Simulation summary

Calculations on W4Sn3MoS16 (space group P-6m2) with LDA (remark: doubtful: it includes the strain energy of another functional's geometry) yield an E_mix (ref. WMoS4 and WSnS4, both P-6m2) of 61.05 meV/atom.

Calculations on neutral W on the Se site (next to 3 Mo) in ordered W0.5Mo0.5Se2 (space group P-6m2) (simulation box of 24 atoms) with HSEsol yield a theoretical width of the largest electronic gap close to E_F of 0.450 eV, a theoretical E_gap (HOMO-LUMO) of 0.194 eV, a net μ_spin per cell of 2 Bohr magnetons and a maximum spin magnetic moment on a single atom of 1.071 Bohr magnetons. Experiment gives W0.5Mo0.5Se2 (monolayer, P63/mmc) an optical gap of 1.57 eV (monolayer, 300 K, photoluminescence).

With r2SCAN+rVV10, we obtain for neutral Zr on the Nb site in ZrTiNbN3 (space group Imm2) (simulation box of 30 atoms) a density of states N(E) averaged over approximately E_F ± 0.4 eV of 0.373 states/eV per atom.

With PBEsol, we obtain for the (100) surface of LaRhSi3 (space group I4mm) (6.4 Å film) a surface formation energy of 1.37 J/m2.

With WC, we obtain for the (11-20) surface of GaAl2P3 (space group P3m1) (9.7 Å film) an ionization potential (IP) of 5.60 eV.

Calculations on WO3 (space group Pm-3m) with LAK yield a theoretical width of the largest electronic gap close to E_F of 0.946 eV and a theoretical E_gap (HOMO-LUMO) of 0.946 eV. In experiments on WO3 (phase not stated), the band gap is 2.8 eV (orthorhombic).

Calculations on the (0001) surface plane of hcp Ni (4.1 Å thick film) with PBEsol yield a net spin moment of 0.66 μ_B/atom.

With r2SCAN, we obtain for TaSi4C5 (space group P3m1) a density of states N(E) averaged over approximately E_F ± 0.4 eV of 0.189 states/eV per atom.

Calculations on a free-standing 2D crystal of CdI2-type HfSe2 (3-layer slab) with r2SCAN+D3(BJ) yield an ionization potential (IP) of 5.87 eV.

With PBEsol, we obtain for neutral interstitial Li in cuprite Cu2O (24-atom simulation cell, O-rich chemical potentials) a defect formation enthalpy ΔH_f of 0.05 eV.

Calculations on a free-standing 2D crystal of SnF4 (space group I4/mmm) (2-layer slab) with r2SCAN+D3(BJ) yield an electron affinity of 6.77 eV.

With WC, we obtain for ordered Si0.75Ge0.25 (space group P-4m2) a bulk modulus of 88 GPa.